[PBE] In5LiS4 (F-43m, #216): crystal density = 3.11 g cm⁻³, signed distance to the hull of all other phases (positive above) = 30 meV atom⁻¹, E_coh = 3.11 eV per atom
[HSEsol] CdRbSb (P63/mmc, #194): formation enthalpy = -0.45 eV per atom
[r2SCAN] KSbP2O8 (C2/m, #12): crystal density = 3.38 g cm⁻³, E_coh = 4.89 eV per atom
[r2SCAN] L10 iron palladium: formation enthalpy = -0.12 eV per atom
[r2SCAN] Os2Eu (Fd-3m, #227): net magnetic moment μ = 1.82 Bohr magnetons per atom
[PBE] MnFeAs (P4/nmm): largest atomic magnetic moment = 3.16 μB, J_s = 0.00 T, magnitude of the spin polarisation of the Fermi-level density of states = 0.0 %, lowest energy among non-FM spin configurations, referenced to FM = -125 meV per magnetic atom; vs experiment: ordered moment = 3.6 μB (tetragonal, for Mn, 290 K)
[HSE06] MgBaSi2O6 (I4/m, #87): calculated direct band gap = 5.62 eV
[HSE06] barium yttrium tantalate (Ba2YTaO6) (Fm-3m, #225): calculated bandgap energy = 5.00 eV; vs experiment: band gap = 4.6 eV (powder, diffuse reflectance)
[PBE] vanadium sesquioxide (V2O3) (Cmc21, #36): largest atomic magnetic moment = 1.38 μB, J_s = 0.57 T, magnitude of the spin polarisation of the Fermi-level density of states = 100 %, lowest energy among non-FM spin configurations, referenced to FM = 28 meV per magnetic atom; vs experiment: V2O3 (monoclinic, C2/c): ordered moment = 1.2 μB (for V, antiferromagnetic phase)
[PBE] BeBON (P3m1, #156): formation enthalpy = -1.83 eV per atom
[HSE06] FeCoBi2O6 (P4mm, #99): net magnetic moment μ = 0.10 Bohr magnetons per atom
[r2SCAN+rVV10] potassium trifluoroberyllate (KBeF3) (P21, #4): crystal density = 2.69 g cm⁻³, signed distance to the hull of all other phases (positive above) = 11 meV atom⁻¹, E_coh = 4.89 eV per atom
[r2SCAN+U] CdNiAlO4 (C2/c): mean atomic volume = 10.7 Å³ per atom
[r2SCAN] SrMg3Ir2 (P6/mmm): net magnetic moment μ = 0.00 Bohr magnetons per atom
[r2SCAN] Co2CrTiSi2 (I-42d, #122): net magnetic moment μ = 0.00 Bohr magnetons per atom
[r2SCAN+rVV10] thallium(I) orthovanadate (Tl3VO4) (Imm2, #44): net magnetic moment μ = 0.00 Bohr magnetons per atom
[r2SCAN] LaCoO3 (R-3c): formation enthalpy = -2.52 eV per atom; vs experiment: formation enthalpy = -1232 kJ/mol (powder, 298.15 K, acid solution calorimetry)
[r2SCAN+rVV10] Ca2Bi4O7I2 (Cmm2): mean atomic volume = 20.6 Å³ per atom
[r2SCANh] mercuric sulfate (HgSO4) (C2, #5): net magnetic moment μ = 0.00 Bohr magnetons per atom
[r2SCAN+rVV10] BaH3BO4 (P63): calculated direct band gap = 5.30 eV
[r2SCAN] LuFe2O4 (R-3m): largest atomic magnetic moment = 3.55 μB, J_s = 0.00 T, magnitude of the spin polarisation of the Fermi-level density of states = 0.0 %, lowest energy among non-FM spin configurations, referenced to FM = -73 meV per magnetic atom; vs experiment: net moment = 0.414 μB/atom (a saturated moment, from the magnetisation)
[r2SCAN] Y4RhSi (P4/mcc): net magnetic moment μ = 0.28 Bohr magnetons per atom
[r2SCAN+rVV10] CdPbPo2 (P212121): mean atomic volume = 35.2 Å³ per atom
[r2SCAN+U] manganese ferrite (MnFe2O4) (Cmcm, #63): formation enthalpy = -1.74 eV per atom; vs experiment: MnFe2O4 (Fd-3m): formation enthalpy = -1.8194 eV/atom (298 K)